In experiments on In2O7Si2 (C2/m), a = 6.626, b = 8.604, c = 4.707 Å (single crystal, 300 K, single-crystal X-ray diffraction, on the paper's own axes). In experiments on unstrained In2O7Si2 (C2/m), the density is 5112 kg/m³, or 5.112 g/cm³. With DFT-PBEsol, we obtain for In2O7Si2 (No. 12) ((001) biaxial strain, ε = +1%) a lattice parameter a of 6.700 angstrom, a lattice parameter b of 8.745 angstrom, a c of 4.687 angstrom, a volumetric mass density of 4.938 g/cm³, a mean distance to the closest neighbouring atom of 1.727 angstrom and a minimum first-shell distance around In of 2.132 angstrom.

In experiments on LaNbO4 (monoclinic, C2/c) at ambient pressure, the density is 5.906 g/cm³ (powder, X-ray density, XRD unit cell). With DFT-PBEsol, we obtain for LaNbO4 (No. 65) (external pressure of 1.5 GPa) a lattice parameter a of 7.196 angstrom, a lattice parameter b of 7.343 angstrom, a c of 3.267 angstrom, a volumetric mass density of 5.692 g/cm³, a mean distance to the closest neighbouring atom of 2.040 angstrom and an average distance from the La site to its 6 nearest neighbors of 2.362 angstrom.

With DFT-PBE, we obtain for Ge2Ni3PtSi2 (No. 6) ((001) biaxial strain, ε = -0.75%) a lattice parameter a of 5.382 angstrom, a lattice parameter b of 3.446 angstrom, a c of 5.904 angstrom, a volumetric mass density of 8.683 g/cm³, a mean distance to the closest neighbouring atom of 2.349 angstrom and a minimum first-shell distance around Pt of 2.371 angstrom.

With DFT-PBEsol, we obtain for BaTl2 (No. 194) ((0001) biaxial strain, ε = +1.5%) a lattice parameter a of 5.324 angstrom, a c of 8.218 angstrom, a volumetric mass density of 8.990 g/cm³, a mean distance to the closest neighbouring atom of 3.277 angstrom, a minimum first-shell distance around Ba of 3.504 angstrom and a longest Ba–X distance (X = first-shell neighbor) of 4.109 angstrom.

With PBE+D3(BJ), we obtain for Hf3S4Se4Zr (No. 156) a lattice parameter a of 7.329 angstrom, a c of 5.914 angstrom, a volumetric mass density of 6.463 g/cm³, a mean distance to the closest neighbouring atom of 2.580 angstrom, a minimum first-shell distance around Hf of 2.532 angstrom and a longest Hf–X distance (X = first-shell neighbor) of 2.671 angstrom.

With DFT-PBE, we obtain for AuCuSe4V2 (No. 187) (external pressure of 5 GPa) a lattice parameter a of 3.253 angstrom, a c of 15.82 angstrom, a volumetric mass density of 7.766 g/cm³, a mean distance to the closest neighbouring atom of 2.389 angstrom, a minimum first-shell distance around V of 2.443 angstrom and a longest V–X distance (X = first-shell neighbor) of 2.455 angstrom.

With DFT-PBE, we obtain for CGe2Pb2Ta (No. 156) (external pressure of 1.5 GPa) a lattice parameter a of 3.336 angstrom, a c of 13.89 angstrom, a volumetric mass density of 9.331 g/cm³, a mean distance to the closest neighbouring atom of 2.491 angstrom, a minimum first-shell distance around Pb of 2.304 angstrom and a longest Pb–X distance (X = first-shell neighbor) of 3.336 angstrom.

Experiment gives O6P2Zn (Cc) a = 7.635, b = 7.608, c = 16.335 Å (single crystal, 293 K, single-crystal X-ray diffraction, on the paper's own axes). Experiment gives unstrained O6P2Zn (amorphous) a density of 2.88 g/cm³ (melt-quenched glass). Calculations on β-O6P2Zn (-1% uniaxial strain parallel to [010]) with DFT-PBEsol yield a lattice parameter a of 7.695 angstrom, a lattice parameter b of 7.588 angstrom, a c of 16.48 angstrom, a volumetric mass density of 3.085 g/cm³, a mean distance to the closest neighbouring atom of 1.563 angstrom and a minimum first-shell distance around P of 1.488 angstrom.

With DFT-PBEsol, we obtain for a nanosheet of MoNbS4 a lattice parameter a of 3.233 angstrom, a lattice parameter b of 5.604 angstrom, a mean distance to the closest neighbouring atom of 2.410 angstrom, a height difference Δz between the highest and lowest atoms of 3.117 angstrom, a minimum first-shell distance around S of 2.402 angstrom and a longest S–X distance (X = first-shell neighbor) of 2.455 angstrom.

Calculations on Al2MgS2Se2 (No. 166) ((0001) biaxial strain, ε = -0.8%) with PBE+D3(BJ) yield a lattice parameter a of 3.755 angstrom, a c of 37.52 angstrom, a volumetric mass density of 3.266 g/cm³, a mean distance to the closest neighbouring atom of 2.297 angstrom, a minimum first-shell distance around Mg of 2.547 angstrom and a longest Mg–X distance (X = first-shell neighbor) of 2.547 angstrom.

Calculations on ordered InTe0.5Se0.5 (No. 160) with PBE+D3(BJ) yield a lattice parameter a of 4.184 angstrom, a c of 25.40 angstrom, a volumetric mass density of 5.641 g/cm³ and a mean distance to the closest neighbouring atom of 2.755 angstrom.

With DFT-PBE, we obtain for Cu2OSe (No. 115) a lattice parameter a of 3.252 angstrom, a c of 5.887 angstrom, a volumetric mass density of 5.921 g/cm³, a mean distance to the closest neighbouring atom of 2.104 angstrom, a minimum first-shell distance around Se of 2.406 angstrom and a longest Se–X distance (X = first-shell neighbor) of 2.406 angstrom.

With rev-vdW-DF2, we obtain for ordered Sn0.5Ge0.5Se (No. 31) ((010) biaxial strain, ε = -0.8%) a lattice parameter a of 4.001 angstrom, a lattice parameter b of 11.32 angstrom, a c of 4.417 angstrom, a volumetric mass density of 5.799 g/cm³, a mean distance to the closest neighbouring atom of 2.690 angstrom and a minimum first-shell distance around Ge of 2.587 angstrom.

With DFT-PBE, we obtain for IrNd4Ni6Si6 (No. 229) a lattice parameter a of 8.228 angstrom.

Calculations on Ir2PdPtSi4 (No. 6) ((001) biaxial strain, ε = -1.6%) with DFT-r2SCAN yield a lattice parameter a of 5.379 angstrom, a lattice parameter b of 3.470 angstrom, a c of 6.150 angstrom, a volumetric mass density of 11.55 g/cm³, a mean distance to the closest neighbouring atom of 2.403 angstrom and a minimum first-shell distance around Pt of 2.434 angstrom.

Calculations on Zn2SSe (P3m1) (+4.5% uniaxial strain along [11-20]) with DFT-PBE yield a lattice parameter a of 3.936 angstrom, a c of 6.421 angstrom, a volumetric mass density of 4.526 g/cm³, a mean distance to the closest neighbouring atom of 2.389 angstrom, a minimum first-shell distance around S of 2.360 angstrom and a longest S–X distance (X = first-shell neighbor) of 2.430 angstrom.